Calculations on La2FeAlO6 (R-3) with rSCAN (remark: doubtful: it includes the strain energy of another functional's geometry) yield an E_form of -3.10 eV atom⁻¹. With r²SCAN, we obtain for orthorhombic Sr2PdO3 (Immm) a volume per atom of 15.2 Å^3/atom. Experimentally, it has a volume of 15.10 Å³/atom (diffraction). With MACE-MPA-0+D3(BJ) (machine-learned potential), we obtain for W2S3Se (P-3m1) an E_form of -0.86 eV atom⁻¹. With LDA, we obtain for SrMgGe (F-43m) (on the lattice of CaMgGe) a harmonic mean of the directional hole effective masses of 0.468 m0, a Hill shear modulus of 27.84 GPa, an aggregate Young's modulus Y (VRH) of 73.25 GPa, a second-order elastic constant C11 of 124.2 GPa and a second-order elastic constant C12 of 37.33 GPa. Calculations on β-tin Si (I41/amd) with GGA-PBEsol (remark: without LO-TO splitting) yield a highest-frequency Γ mode without LO–TO splitting of 342 cm⁻¹. In experiments on Si (diamond cubic, Fd-3m), the highest zone-centre phonon is 520 cm⁻¹ (single crystal, micro-Raman). With RPBE, we obtain for rhombohedral Mg4TeSe3 (R3m) a volume per atom of 30.2 Å^3/atom. With LDA, we obtain for MoSeTe (P-6m2) (-4.5% biaxial strain in the (0001) plane) a lowest optical phonon frequency at Γ (imaginary shown as negative) of 29.54 cm⁻¹. Calculations on monoclinic Ba2NiAs2O8 (C2/m) with r²SCAN yield a calculated band gap on the k-point mesh, which may exceed the true gap (0 if below 0.1 eV) of 1.06 eV. With GGA-PBEsol, we obtain for orthorhombic Cr4CN3 (Pmmm) a total magnetic moment per atom of 0.81 μ_B/atom. Calculations on tetragonal Ba2CaWO6 (I4/m) with vdW-DF-C09 yield a Hill shear modulus of 51.34 GPa, an aggregate Young's modulus Y (VRH) of 135.3 GPa, a second-order elastic constant C11 of 207.9 GPa, a second-order elastic constant C12 of 82.72 GPa and a second-order elastic constant C13 of 73.31 GPa. Calculations on rhombohedral Sr4PtO6 (R-3c) (-1% uniaxial strain along [1-100]) with GGA-PBEsol yield a total energy per atom referenced to zero strain of 0.628 meV/atom and a stress along the uniaxial loading direction (positive for tension) of -1.218 GPa. With GGA-PBE, we obtain for MgZn3O4 (I-42m) (+0.75% biaxial strain in the (001) plane) a relative change in the (001) interplanar spacing of -1.114 %.